DFT results

Q: What does AM05 give for a neutral Ge-on-Si antisite in Mg4SiGe [R-3m] (under +1.6% of biaxial strain in the (0001) plane ({111} on the underlying cubic axes), 24-atom cell, from the pure elements) (remark: doubtful: it includes the strain energy of another functional's geometry)?
A: The ΔEf is -0.4 eV.

Q: What does PET-OMAD-S (machine-learned potential) give for WP2 [Cmc21]?
A: The V/N is 15 A^3/atom.
Measurements on it find a volume of 14.64 Å³/atom (diffraction).